Simulation summary

r²SCAN predicts that the (110) surface plane of Ag4CuIn [P4/mmm] (8.4 Å thick film) has a surface energy of 0.92 J/m2. MS1 predicts that I substituting for Te (next to 2 Bi, 3 In and 1 Sb) in In2BiSbTe4 [P2/m] (1 in 16) (remark: doubtful: it includes the strain energy of another functional's geometry) has a substitution energy of 0.37 eV. r²SCAN predicts that a neutral vacancy on the Ge sublattice (V(Ge)) (4-fold site) in Sr2Mg4InGe3 [P-4m2] (30-atom supercell) has a density of states within about 0.4 eV of the Fermi level of 0.253 states/eV per atom. HSE12s predicts that an Ir atom occupying a Ge lattice site (Ir(Ge)) in Cu2GeTe3 [Cm] (1/5 substitution) has a density of states within about 0.4 eV of the Fermi level of 0.163 states/eV per atom. HISS gives a Ge atom occupying a Si lattice site (Ge(Si)) (site 2 of 2) in W2TiSi2C5 [R3m] (1/8 substitution) (remark: doubtful: the cells may differ in a second way, such as a distortion that only some of them made, so their differences needn't come from the stated change) a density of states within about 0.4 eV of the Fermi level of 0.239 states/eV per atom. PET-OMat-S (machine-learned potential) predicts that Hf6PdSb [Pm-3] has a Poisson's ratio (Hill average) of 0.287, a longitudinal speed of sound in a polycrystal of 3.815 km/s, a transverse speed of sound in a polycrystal of 2.086 km/s and an elastic Debye temperature of 251.9 K. r2SCAN+SOC predicts that YRh2B2C [I4/mmm] has a density of states within about 0.2 eV of the Fermi level of 0.319 states/eV per atom. r2SCAN+SOC gives Ta substituting for Cu in La2Cu2O5 [Pbam] (1 in 8) (remark: doubtful: the average over energy may be far from the value at the Fermi level itself, and can even change the other way) a density of states within about 0.4 eV of the Fermi level of 0.194 states/eV per atom. HSE06 predicts that neutral antisite Al on the Mg sublattice (Al(Mg)) (site 2 of 2) in Mg3Ag12Al [P4/mmm] (32-atom supercell) has a density of states within about 0.4 eV of the Fermi level of 0.270 states/eV per atom. rVV10 gives a sheet of MgSnO2 [Pmm2] (2 layers) a cleavage energy of 0.38 J/m2. LDA predicts that Sc substituting for W in Ba2WO5 [Pnma] (1 in 4) has a calculated widest gap near the Fermi level of 2.030 eV and a calculated gap between filled and empty levels of 0.052 eV. When undoped Ba2WO5 (Pnma) is measured, the band gap is 3.9 eV (powder, UV-vis diffuse reflectance). HSE12s predicts that the (11-20) surface plane of Pd2NiAu [R-3m] (4.1 Å thick film) (remark: doubtful: the run may have ended in a false, metastable or unconverged electronic or spin state) has a density of states within about 0.2 eV of the Fermi level of 0.308 states/eV per atom, a spin polarisation near the Fermi level of -33.05 % and a largest spin moment on one atom of 1.411 μB.